We ran PET-OMat-S (machine-learned potential) on NiSn₃Sr (space group I4mm) and found that its ΔHf is -0.44 eV per atom. We ran DFT-HSE06 on Sc2TaNbO8 (space group Immm) and found that its calculated largest gap near EF is 3.643 eV and its calculated gap between the highest occupied and lowest unoccupied levels is 3.643 eV. When Al₂SeSi₂Te (space group P2/m) is calculated with rev-vdW-DF2 (remark: doubtful), the average electron effective mass is 0.40 mₑ. When the (110) surface of K3CrH6 (space group Fm-3m) (5.9 Å film) is calculated with PBEsol+DMFT, the largest persistent d-electron local moment in the paramagnet is 3.318 μB and the largest instantaneous d-shell moment m_inst is 3.495 μB. We ran EV93 on alpha-O₄SZn and found that its calculated largest gap near EF is 4.625 eV and its calculated gap between the highest occupied and lowest unoccupied levels is 4.625 eV. We ran DFT-HSE06 on CGe₄Sn(0 1 0) surface (space group Cm) (d_slab = 3.8 Å) and found that its calculated minimum direct band gap is 1.371 eV. We ran DFT (LDA) on a neutral Mo vacancy (next to 10 Mo and 4 Ta) in TaMo2 (space group P4/mmm) (24-atom cell, Ta-rich) (remark: doubtful: it includes the strain energy of another functional's geometry) and found that its formation energy is 3.70 eV. We ran DFT-PBEsol on Pb substituting for Al in Fe6GaAl (space group P4/mmm) (1 in 4) and found that its substitutional energy is 2.48 eV. We ran DFT-r2SCAN on Zn substituting for In (next to 2 S and 2 Se) in AgIn5S4Se4 (space group P-42m) (1 in 10) and found that its substitutional energy is 0.47 eV. We ran DFT-HSE06 on Sb substituting for Mo in Mo₃Ni₂O₈ (space group P6₃mc) (substitution level 1/6) and found that its calculated largest gap near EF is 1.497 eV, its calculated gap between the highest occupied and lowest unoccupied levels is 1.497 eV, its total spin moment ms of the cell is 7 μB and its maximum spin magnetic moment on a single atom is 1.745 μB. When undoped Mo3Ni2O8 (polar hexagonal A2Mo3O8 (kamiokite type), P63mc) is measured, the band gap is 1.7 eV (single crystal, optical transmittance). We ran HSEsol on Ba₂FeO₆Sr (space group I4/m) and found that its maximum spin magnetic moment on a single atom is 2.630 μB. We ran N12 on a neutral P vacancy (site 4 of 8) in GaAl7P8 (space group P3m1) (64-atom cell, from the pure elements) (remark: doubtful: it includes the strain energy of another functional's geometry) and found that its formation energy is 4.44 eV.